Computed values

Within PBEsol, Fe₇Co₂ (space group No. 164) is found to have a cell volume per atom of 11.0 Å³ per atom. Sc₃RuCoAlGa₃ (space group No. 174) was studied in optPBE-vdW, where its cell volume per atom equals 16.8 Å³ per atom. Within r2SCAN+rVV10, LiCu3 (space group R-3m) is found to have a cell volume per atom of 11.4 Å³ per atom. Experimentally, WP (Pnma) has a volume of 14.39 Å³/atom (diffraction). WP (space group No. 187) was studied in r2SCAN, where its cell volume per atom equals 14.5 Å³ per atom. FeCo5Ga4 (space group P4/mmm) was studied in PBEsol, where its cell volume per atom equals 11.4 Å³ per atom. Experiment gives K2NaScF6 (Fm-3m) a volume of 15.20 Å³/atom (diffraction). Within HSE06, K₂NaScF₆ (space group No. 87) is found to have a cell volume per atom of 15.4 Å³ per atom. Within r2SCAN-L, MgAlGaHfO₆ (space group No. 146) is found to have a cell volume per atom of 10.1 Å³ per atom. Within r2SCAN, Sc₆Co₃As₂P (space group No. 5) is found to have a cell volume per atom of 17.0 Å³ per atom. LaYAl₂O₆ (space group No. 44) was studied in MACE-MPA-0 (machine-learned potential), where its cell volume per atom equals 10.8 Å³ per atom. Experiment gives Au3Cu (Pm-3m) a volume of 15.58 Å³/atom (diffraction). Au3Cu (space group P63/mmc) was studied in PBEsol, where its cell volume per atom equals 15.7 Å³ per atom. Within vdW-DF3-opt1, LiAlS₂ (space group No. 160) is found to have a cell volume per atom of 17.1 Å³ per atom. Within SevenNet-l3i5+D3(BJ) (machine-learned potential), TlScO₂ (space group No. 46) is found to have a cell volume per atom of 18.2 Å³ per atom. Hf3ZrSe8 (space group P1) was studied in PBEsol, where its cell volume per atom equals 22.2 Å³ per atom. Ag3Au3Cu (space group Imm2) was studied in PET-OMat-S (machine-learned potential), where its cell volume per atom equals 17.0 Å³ per atom. IrCo₂ (space group No. 187) was studied in r2SCAN (remark: not the ground state; doubtful), where its cell volume per atom equals 12.3 Å³ per atom. Within PBEsol, YRhBi₂ (space group No. 12) is found to have a cell volume per atom of 24.0 Å³ per atom. Within LDA, Nb₄Mn₄Ni₄Al₃Ga (space group No. 215) is found to have a cell volume per atom of 12.6 Å³ per atom. Within PBEsol, Zr5Ru4Ni (space group P4/mmm) is found to have a cell volume per atom of 16.7 Å³ per atom. Lu₃CuO₆ (space group No. 2) was studied in PBEsol, where its cell volume per atom equals 12.1 Å³ per atom. Ni₂AuAgSn₄ (space group No. 12) was studied in MACE-MPA-0 (machine-learned potential), where its cell volume per atom equals 20.5 Å³ per atom. Within PET-OMAD-S+D3(BJ) (machine-learned potential), TiSn4S5Se5 (space group Cm) (remark: doubtful: it relaxed to a cell whose proportions differ from the given one's by over 8%) is found to have a cell volume per atom of 21.6 Å³ per atom. In₄Ga₃Te₆Se (space group No. 2) was studied in SOGGA, where its cell volume per atom equals 25.9 Å³ per atom. Ba4Hg2AsP3 (space group P1) was studied in SevenNet-0 (machine-learned potential) (remark: doubtful: it relaxed to a cell whose proportions differ from the given one's by over 8%), where its cell volume per atom equals 32.8 Å³ per atom. Within r2SCAN, Pd₁₂TeSeS₂ (space group No. 44) (remark: doubtful: it relaxed to a cell whose proportions differ from the given one's by over 8%) is found to have a cell volume per atom of 16.7 Å³ per atom.